Computed values

Au5Pt (space group P-62m, no. 189); DFT (r2SCAN); bulk modulus 168 GPa
CaMoF6 (space group Fm-3m, no. 225); DFT (r2SCAN); formation energy -3.3 eV per atom
Sc2S3 (space group R-3m); HSE06+D3; lattice constant a 3.711 Å; lattice constant c 28.37 Å; density 2.739 g/cm³; mean distance to the nearest neighbour 2.517 Å; vs experiment: Sc2S3 (Fddd): density 2.917 g/cm³ (x-ray)
cubic SrTiO3 (space group Pm-3m); hybrid DFT (HSE06); volume 12 Å³ per atom; vs experiment: volume 11.85 Å³/atom (diffraction)
Nb2MoO8 (space group Cmm2), +1% biaxial strain in the (001) plane; DFT-PBEsol (remark: doubtful: two programs disagree under PBEsol); energy relative to the unstrained cell 3.864 meV/atom
B2 CoFe (space group Pm-3m), +4.5% biaxial strain in the (110) plane, other dimensions held; EAM (force field); energy relative to the unstrained cell 55.43 meV/atom; mean in-plane stress, positive in tension 15.50 GPa
Fe2GaC (space group P-6m2, no. 187), -3% (10-10) biaxial strain; DFT-PBEsol; magnetic moment 0.0 μB per atom
CH3F (space group P21/c); GW (G₀W₀@r2SCAN); computed smallest direct gap 11.67 eV
BaSr2S3 (space group C2/c, no. 15); MACE-MPA-0 (machine-learned potential); bulk modulus 45 GPa
TiGe2 (space group I4/mmm, no. 139), fixed MoGe2 cell; hybrid DFT (HSE06); density of states within about 0.2 eV of the Fermi level 0.635 states/eV per atom; mean Fermi velocity 5.937 10⁵ m/s
Fe3Co3Pt4 (space group P3m1, no. 156); rVV10 (remark: doubtful: it includes the strain energy of another functional's geometry); formation energy 0.1 eV per atom
CaCoNi2Ga4 (space group R-3m), -1.5% biaxial strain in the (10-10) plane; DFT (r2SCAN); energy relative to the unstrained cell 3.512 meV/atom; mean in-plane stress, positive in tension -2.060 GPa
C14H16Cu2N8S4 (space group P-1, no. 2), P = 0.5 GPa; CHGNet 0.3.0+D3(BJ) (machine-learned potential) (remark: without LO-TO splitting); highest zone-center phonon 3353 cm⁻¹
Pt4CoRhCu8 (space group P2/m, no. 10); DFT-PBEsol; magnetic moment 0.1 μB per atom
CaScPb6 (space group P4/mmm, no. 123); hybrid DFT (HSE06) (remark: doubtful: it includes the strain energy of another functional's geometry); formation energy -0.3 eV per atom
Au3Ni5 (space group I-4m2, no. 119); DFT (r2SCAN); density of states within about 0.2 eV of the Fermi level 1.177 states/eV per atom; spin polarisation near the Fermi level -73.28 %; largest spin moment on one atom 0.709 μB
LiUFe4Sb4 (space group Cmmm, no. 65); hybrid DFT (HSE06) (remark: doubtful: it includes the strain energy of another functional's geometry); formation energy -0.1 eV per atom
Ta5AgIn4 (space group P4/mmm, no. 123), P = 8 GPa; DFT (LDA); density of states within about 0.2 eV of the Fermi level 0.562 states/eV per atom
CsHfCl3 (space group P63/mmc, no. 194); DFT-PBEsol; formation energy -1.6 eV per atom
PdNiSn4 (space group P4/mmm, no. 123); DFT-PBEsol; density of states within about 0.2 eV of the Fermi level 0.409 states/eV per atom
InAl5P2As4 (space group P3m1, no. 156), P = 1.5 GPa; GFN1-xTB (tight binding); volume 22 Å³ per atom
TiMo2TaS8 (space group P-6m2); r2SCAN+D3(BJ); formation energy -1.2 eV per atom
C4H11NO2 (space group P21/c), at 3 GPa; DD-r2SCANH; computed band gap 9.3 eV
C18H12N2S2 (space group P-1), at 4 GPa; r2SCAN+D3(BJ)-ATM; computed band gap 0.2 eV
Zr2Nb4FeAs2 (space group Amm2, no. 38); PBEsol+DMFT; largest lasting moment of a d shell in the paramagnet 0.178 μB; largest instantaneous moment of a d shell 1.763 μB; mass enhancement of the quasiparticles 1.134
C34H20F4O2 (space group P-1, no. 2); rev-vdW-DF2 (remark: doubtful); hole mass (harmonic mean over directions) 2.177 m_e
Ni3CoInBi (space group P-6m2, no. 187); DFT (r2SCAN); volume 14 Å³ per atom
Cs2CdSi (space group Cmcm, no. 63); PBE0-1/3; computed band gap 1.5 eV
FeZn2Al6 (space group P-62m, no. 189), -0.5% (0001) biaxial strain; DFT (r2SCAN); strain normal to the (0001) plane 0.365 %
Ba2Fe2OSe2Cl2 (space group I4/mmm, no. 139); DFT-PBEsol; elastic constant C13 36.21 GPa; elastic constant C33 81.10 GPa; elastic constant C44 29.96 GPa; largest spin moment on one atom 3.374 μB; Poisson's ratio (Hill average) 0.369
GdCoGe3 (space group I4mm, no. 107); DFT (r2SCAN); formation energy -0.5 eV per atom
RaSnF6 (space group R-3, no. 148); DFT (r2SCAN); shear modulus (Hill average) 24.57 GPa; Young's modulus (Hill average) 61.37 GPa; elastic constant C11 82.21 GPa; elastic constant C12 19.78 GPa; elastic constant C13 13.97 GPa